| crystal | symmetry | case | functional | remark | result | experiment |
|---|---|---|---|---|---|---|
| AgFeZrO4 | Pnma, No. 62 | - | DFT-r2SCAN | - | largest local magnetic moment (spin contribution) 4.130 μ_B | - |
| Ti2MoVSi4 | Pmmm, No. 47 | - | DFT-PBEsol | - | density of electronic states g(E) within roughly 0.2 eV on either side of the Fermi level 0.614 states/eV per atom | - |
| HfWS2Se2 | - | 2D sheet, on the lattice of HfZrS2Se2 | RPBE | - | electron work function 5.09 eV | - |
| ordered ReSe1.5Te0.5 | P-3m1, No. 164 | - | PBE+D3(BJ) | - | density 10.15 g/cm^3; nearest-neighbor distance averaged over all atoms 2.554 Å; cell parameter a 3.270 Å; ⟨d_NN⟩ (Re site, 6-fold coordination) 2.578 Å | - |
| Ca3Al2N4 | C2/c, No. 15 | +1% uniaxial strain along [001] | PET-OMat-S (machine-learned potential) | - | volume per atom 13.6 Å³ per atom | unstrained Ca3Al2N4 (C2/c): volume = 13.42 Å³/atom (293 K, diffraction) |
| Ti3Ir3Ge2Si | P3, No. 143 | - | MACE-MPA-0 (machine-learned potential) | doubtful | frequency of the lowest Γ-point optical mode (negative values denote imaginary frequencies) 52.15 cm⁻¹ | - |
| ordered Mg0.5Zn0.5O | P3m1, No. 156 | - | DFT-PBE | - | computed E_g 1.56 eV | Mg0.5Zn0.5O (alloy): band gap = 4.5 eV (film) |
| Sr4As2O | I4/mmm | +3% uniaxial strain along [110] | PBE+D3(BJ) | - | computed direct band gap 1.227 eV | - |
| B4P3N | P-43m | - | DFT-r2SCAN | - | volume per atom 10.1 Å³ per atom | - |
| NbCr2RuCN | Pm, No. 6 | +2% biaxial strain in the (001) plane | DFT-r2SCAN | - | density of electronic states g(E) within roughly 0.4 eV on either side of the Fermi level 0.637 states/eV per atom | - |
| zinc-blende SnC | F-43m, No. 216 | - | PET-MAD-S 1.6 (machine-learned potential) | doubtful: it includes the strain energy of another functional's geometry | ΔH_f 0.73 eV per atom | - |
| Ti6InPb | P-6m2, No. 187 | -2% biaxial strain in the (11-20) plane | DFT (LDA) | - | volume per atom 16.8 Å³ per atom | - |
| α-GeTe | R3m, No. 160 | - | DFT-PBEsol | - | frequency of the lowest Γ-point optical mode (negative values denote imaginary frequencies) 77.99 cm⁻¹ | - |
| Mg5Zn2O7 | I4/mmm, No. 139 | - | rigid-ion Morse (force field) | - | B_0 174 GPa | - |
| HfGeSi4Sb8 | I-4, No. 82 | - | MACE-MPA-0 (machine-learned potential) | - | ΔH_f 0.26 eV per atom | - |
| BaPbRu2O6 | Imm2 | - | MACE-MPA-0 (machine-learned potential) | without LO-TO splitting | ω_max(Γ) 540 cm⁻¹ | - |
| TaNb2TiCo8 | P3m1, No. 156 | - | DFT-PBE | - | total magnetic moment per atom 0.34 Bohr magnetons per atom | - |
| ZnRuP2 | R3m | +2.4% biaxial strain in the (0001) plane, other dimensions held | PET-OMat-S (machine-learned potential) | - | strain-induced change in total energy 14.21 meV per atom; mean in-plane stress (negative in compression) 4.724 GPa | - |
| VSn3S8 | P2/m | +0.75% uniaxial strain along [100] | PBE+D3(BJ) | - | density of electronic states g(E) within roughly 0.4 eV on either side of the Fermi level 0.327 states/eV per atom; spin polarization ratio near the Fermi energy 48.40 %; largest local magnetic moment (spin contribution) 0.775 μ_B; strain-induced change in total energy 0.436 meV per atom; σ_uniaxial (tensile > 0) 0.868 GPa | - |
| osbornite (TiN) | - | - | DFT-PBE | - | density of electronic states g(E) within roughly 0.2 eV on either side of the Fermi level 0.403 states/eV per atom; Fermi-surface average of v_F 7.330 10⁵ m/s | - |
| B2 CoAl | Pm-3m | - | AM05 | - | density of electronic states g(E) within roughly 0.2 eV on either side of the Fermi level 0.416 states/eV per atom; Fermi-surface average of v_F 3.272 10⁵ m/s | - |
| Sn2S2SeTe | P3m1 | +3.38% shear strain between [11-20] and [1-100] | PBE+D3(BJ) | - | density of electronic states g(E) within roughly 0.2 eV on either side of the Fermi level 0.236 states/eV per atom; strain-induced change in total energy 1.840 meV per atom; σ_shear 0.742 GPa | - |
| GaAlN2 | P3m1 | P3m1 order with 33% unlike pairs | SCAN | doubtful: it includes the strain energy of another functional's geometry | ΔH_f -1.09 eV per atom | - |
| In2BP2As | P3m1 | - | DFT-PBEsol | - | c33 180.4 GPa; c44 28.81 GPa; polycrystalline Poisson's ratio ν (Hill average) 0.348; estimated Vickers hardness (empirical correlation) 3.679 GPa | - |
| K2SnGeI6 | Pm | - | PET-MAD-S 1.6 (machine-learned potential) | - | volume per atom 43.4 Å³ per atom | - |
| La4MnFeO8 | Cmmm | - | PBE+U | - | ΔH_f -3.13 eV per atom | - |
| PtNi7Ge7Si | Cm | -0.8% biaxial strain in the (001) plane | DFT-r2SCAN | - | density of electronic states g(E) within roughly 0.4 eV on either side of the Fermi level 0.286 states/eV per atom; strain-induced change in total energy 1.015 meV per atom; mean in-plane stress (negative in compression) -1.624 GPa | - |
| IrMoO4 | Cmmm, No. 65 | at 5 GPa | DFT-PBE | not the ground state | total magnetic moment per atom 0.16 Bohr magnetons per atom | - |
| Mn5Ni3O12 | Im-3, No. 204 | - | DFT-r2SCAN | - | largest local magnetic moment (spin contribution) 4.600 μ_B | - |
| CO2 | Cc | - | DFT-PBE | - | volume per atom 8.1 Å³ per atom | CO2 (Pa-3): volume = 14.82 Å³/atom (150 K, diffraction) |
| BiGaS3 | R3c | - | DFT-PBEsol | - | hole eff. mass (directional harmonic avg.) 0.516 m0 | - |
| ordered InP0.375As0.625 | Pm, No. 6 | +1% biaxial strain in the (001) plane | DFT-r2SCAN | - | cell parameter a 7.458 Å; b 4.308 Å; c 14.07 Å; density 5.172 g/cm^3; nearest-neighbor distance averaged over all atoms 2.600 Å; minimum first-shell coordination distance d_min of As 2.633 Å | - |